First-principles data

Within GW (G0W0@r2SCAN), Hf<sub>2</sub>La<sub>2</sub>O<sub>5</sub>Se<sub>2</sub> (I4/mmm) is found to have a theoretical band gap of 3.31 eV. Within GW (G0W0@r2SCAN), GaInAg<sub>2</sub>Te<sub>4</sub> (I-4) is found to have a theoretical band gap of 1.27 eV. Measurements on AgGa0.5In0.5Te2 (alloy, I-42d) find a band gap of 1.16 eV (film, 295 K, optical absorption edge). Within r2SCAN+rVV10, BiCa<sub>4</sub>Se<sub>2</sub> (Cmcm) is found to have a theoretical band gap of 0.47 eV. elpasolite InAgCs<sub>2</sub>Cl<sub>6</sub> (using the r2SCAN-rVV10 relaxed structure) was studied in evGW0, where its theoretical band gap equals 3.68 eV. Within hybrid DFT (HSE06), CrGeOS (P1) is found to have a theoretical band gap of 1.50 eV. Within G0W0@r2SCAN, gamma-Ag2WO4 (Fd-3m) (on the r2SCAN structure) is found to have a theoretical band gap of 3.85 eV. In the lab, it shows a band gap of 3.21 eV (powder, diffuse reflectance). Pu<sub>3</sub>TlO<sub>9</sub> (Cmmm) was studied in DFT (r2SCAN), where its theoretical band gap equals 0.76 eV. Within GW (G0W0@r2SCAN), GaInCu<sub>2</sub>S<sub>4</sub> (I-42m) is found to have a theoretical band gap of 1.37 eV. Pu<sub>2</sub>CrK<sub>2</sub>Se<sub>6</sub> (C2/m) was studied in hybrid DFT (HSE06), where its theoretical band gap equals 0.82 eV. Within DFT (r2SCAN), Na6CuF12 (R-3) is found to have a theoretical band gap of 0.53 eV. LiPb(CO3)2 (#148) was studied in hybrid DFT (HSE06), where its theoretical band gap equals 0.91 eV. V<sub>3</sub>O<sub>7</sub> (P2<sub>1</sub>) was studied in hybrid DFT (HSE06), where its theoretical band gap equals 1.72 eV.